Computed values

Crystal; Symmetry; observed; Theory; V/N [Å3/atom]
Ca2AuGa; Amm2; -; PBEsol; 25.0
Ag2HgSnS4; Pmn21; -; PBEsol; 23.9
Ni8N; Fm-3m; -; r2SCAN; 10.1
InAlTe3; P2_1/c; -; r2SCAN+D4; 34.2
Ti2Nb4Mo8AlAg; C2/m; -; r2SCAN; 16.2
PdPt2NiS8; C2/m; -; r2SCAN+D3(BJ); 19.0
Mn2Co2Ni5; C2/m; -; MACE-MPA-0 (machine-learned potential); 11.4
Ta2Ti3C5; Immm; -; PET-OMAD-S (machine-learned potential); 10.3
dicalcium germanate (Ca2GeO4); Fddd; Ca2GeO4 (Pnma): volume = 14.46 Å³/atom (295 K, diffraction); optB86b-vdW; 14.1
marcasite FeS2; Pnnm; volume = 13.61 Å³/atom (diffraction); HSE03; 13.6
CsRb3Ge2Cl6Br2; Amm2; -; r2SCAN; 33.4
Cu2Pt3Ag4; Imm2; -; r2SCAN; 15.4
IrPtCo6Si4; Pm; -; MACE-MPA-0 (machine-learned potential); 11.7
Ba3Sr3Bi2SbCl3; Cm; -; HSE06; 38.8
SrCuCo2F8; Cmmm; -; MACE-MPA-0 (machine-learned potential); 14.4
TiCo4Ni; F-43m; -; PBEsol; 11.4
Al4PAsSb2; P3m1; -; r2SCAN; 25.4
HgP2; P4_32_12; -; PBEsol; 22.5
CaCo4In6; I-42m; -; SevenNet-l3i5 (machine-learned potential); 20.0
K2NaLi3Ni2O4; C222; -; PET-OMat-S (machine-learned potential); 14.2
Sc3ZnC; Cmcm; -; vdW-DF3-opt2; 17.6
CsHg2GaSe4; I222; -; PBEsol; 31.4
CuPS3; C2/m; -; BEEF-vdW; 22.5
Zr6TeSSe10; P1; -; r2SCAN+rVV10; 26.1
Co2Ge3Si; Aem2; -; PBEsol; 13.6
KNaLaNbO5; P4/nmm; volume = 15.55 Å³/atom (diffraction); PBEsol; 15.2
ytterbium dibromide (YbBr2); Pbcn; YbBr2 (Pnnm): volume = 33.46 Å³/atom (diffraction); HSE06; 34.3
Na2Ta2Se3Te; Cm; -; PBEsol; 21.0
Y5AgIn4; P4/mmm; -; PET-MAD-S 1.6 (machine-learned potential); 26.1
InB3N3P; Amm2; -; rev-vdW-DF2; 19.6
Ti2TaMo3; P3m1; -; PBEsol; 15.8
AgHg2InS4; I-42m; -; r2SCAN; 25.4